Computed values

Task: estimate the WC result for a free-standing 2D crystal of thallium(I) iodide (biaxially strained in plane by +2%).
Answer: calculated min. direct gap 2.774 eV

Q: What does DFT-PBE give for cubic BTO (ε<sub>biax</sub> = -3% in the (001) plane)?
A: The calculated min. direct gap is 1.805 eV.
Experimentally, unstrained BaTiO3 (Pm-3m) has a band gap of 3.41 eV (thermal gap from high-temperature equilibrium conductivity (above 600 C), conductivity minimum vs PO2).

Q: What does DFT-PBE give for HfTi<sub>3</sub>O<sub>8</sub> (P2) (+3% equibiaxial strain in (001), other strain components zero)?
A: The calculated min. direct gap is 2.525 eV.

Task: estimate the DFT-HSE06 result for Ba<sub>2</sub>LaAsO<sub>6</sub> (C2/m) (with the lattice vectors of Ba<sub>2</sub>LaSbO<sub>6</sub>).
Answer: calculated min. direct gap 4.804 eV

Task: estimate the HSE06@PBE result for α-cristobalite SiO2 (P41212) (+1% uniaxial strain along [110]).
Answer: calculated min. direct gap 7.380 eV
When unstrained SiO2 (P42/mnm) is measured, the optical gap is 8.75 eV (single crystal, 290 K, optical absorption threshold).

Q: What does GW (G₀W₀@LDA) give for tetragonal PTO (P4mm) (uniaxial ε_[110] = +4.5%, ε<sub>⊥</sub> = 0)?
A: The calculated min. direct gap is 3.565 eV.

Q: What does DFT-PBE give for GeSiO4 (Cmmm)?
A: The calculated min. direct gap is 2.682 eV.

Q: What does DFT-r2SCAN give for wurtzite InAs (P63mc) (at 1 GPa)?
A: The calculated min. direct gap is 0.224 eV.
As measured, InAs (wurtzite, P63mc) has a band gap of 0.44 eV (nanostructure, 300 K, polarized photocurrent spectroscopy).

Q: What does MS2 give for a free-standing 2D crystal of GST124 (biaxially strained in plane by +1.5%)?
A: The calculated min. direct gap is 0.539 eV.

Task: estimate the DFT-PBEsol result for a free-standing 2D crystal of hafnium disulphide (uniaxially strained by +1% along a shortest lattice vector).
Answer: calculated min. direct gap 1.910 eV

Q: What does DFT-PBEsol give for Si<sub>2</sub>GeO<sub>6</sub> (C222) (+1% strain applied along the [100] axis)?
A: The calculated min. direct gap is 4.665 eV.

Task: estimate the DFT-HSE06 result for tetragonal platinum monosulfide.
Answer: calculated min. direct gap 1.810 eV
When it is measured, the band gap is 1.4 eV (powder, diffuse reflectance).

Task: estimate the HSEsol result for GeC<sub>3</sub>O<sub>8</sub> (C2) (uniaxial ε_[100] = +3%, ε<sub>⊥</sub> = 0).
Answer: calculated min. direct gap 6.373 eV

Task: estimate the HSE06@PBE result for InAl<sub>2</sub>N<sub>3</sub> (P3m1).
Answer: calculated min. direct gap 2.301 eV

Task: estimate the DFT-r2SCAN result for a free-standing 2D crystal of tellurium monoiodide.
Answer: calculated min. direct gap 1.093 eV

Q: What does HSE06@PBE give for ZnHgCl<sub>4</sub> (P-4m2)?
A: The calculated min. direct gap is 3.571 eV.

Q: What does DFT-HSE06 give for AlGaN<sub>2</sub> (P3m1)?
A: The calculated min. direct gap is 4.085 eV.

Task: estimate the HSE06@PBE result for W<sub>4</sub>S<sub>3</sub>Se<sub>4</sub>Te (P3m1) (1.5 GPa).
Answer: calculated min. direct gap 1.218 eV

Q: What does PBE+D3(BJ) give for HfZr3Se8 (P-3m1) (+0.5% biaxial strain in the (0001) plane) (remark: doubtful: the gap is so narrow that the bands may be crossed or inverted)?
A: The calculated min. direct gap is 0.243 eV.

Q: What does HSE06@PBE give for a sheet of Mo3S5Te (+0.5% biaxial strain in its plane)?
A: The calculated min. direct gap is 2.147 eV.

Task: estimate the DFT (LDA) result for HfPtS4 (P2/m).
Answer: calculated min. direct gap 0.801 eV

Task: estimate the HSE06@PBE result for Na6AsPSe8 (P-4) (+1.5% biaxial strain in the (001) plane).
Answer: calculated min. direct gap 1.539 eV

Q: What does HSE06@PBE give for In<sub>2</sub>GaAlO<sub>6</sub> (R3)?
A: The calculated min. direct gap is 3.841 eV.

Q: What does DFT (LDA) give for LaYAl<sub>2</sub>O<sub>6</sub> (R32) (-1.5% equibiaxial strain in (0001), other strain components zero)?
A: The calculated min. direct gap is 4.539 eV.